DFT-PBEsol gives Hg3Zn3Se5Te [P3m1, no. 156] (remark: without LO-TO splitting) a highest Γ-point phonon frequency of 223 cm^-1.
DFT-PBEsol predicts that Ag6O2ClBr [Cmmm, no. 65] (remark: without LO-TO splitting) has a highest Γ-point phonon frequency of 409 cm^-1.
DFT-r2SCAN predicts that HfPd2In [P4/mmm, no. 123] (remark: without LO-TO splitting) has a highest Γ-point phonon frequency of 163 cm^-1.
PET-OMat-S+D3(BJ) (machine-learned potential) gives Sr2TeI2 [P-3m1] (remark: without LO-TO splitting) a highest Γ-point phonon frequency of 153 cm^-1.
DFT-PBEsol predicts that TaNi4Al5 [P4/mmm, no. 123] (remark: without LO-TO splitting) has a highest Γ-point phonon frequency of 368 cm^-1.
DFT-PBEsol predicts that Sc2RuNi [P4/mmm, no. 123] (remark: without LO-TO splitting) has a highest Γ-point phonon frequency of 323 cm^-1.
PET-OMAD-S+D3(BJ) (machine-learned potential) gives ScTeCl [Pmmn] (remark: without LO-TO splitting) a highest Γ-point phonon frequency of 300 cm^-1.
MACE-MPA-0 (machine-learned potential) gives Ti4Mn3Rh [P4/mmm, no. 123] (remark: without LO-TO splitting) a highest Γ-point phonon frequency of 303 cm^-1.
DFT-HSE06 gives HfRhIn5 [P4/mmm, no. 123] (remark: without LO-TO splitting) a highest Γ-point phonon frequency of 197 cm^-1.
rVV10 predicts that C5H5BrNO4Re [P-1] (remark: without LO-TO splitting) has a highest Γ-point phonon frequency of 3224 cm^-1.
MACE-MPA-0 (machine-learned potential) predicts that SrCd2YTe4 [P2/m, no. 10] (remark: without LO-TO splitting) has a highest Γ-point phonon frequency of 139 cm^-1.
WC gives zirconium silicon sulfide (ZrSiS) [P4/nmm, no. 129] (remark: without LO-TO splitting) a highest Γ-point phonon frequency of 362 cm^-1. Measurements on it find a highest zone-centre phonon of 347 cm⁻¹ (tetragonal PbFCl-type, single crystal, 300 K, Raman spectroscopy).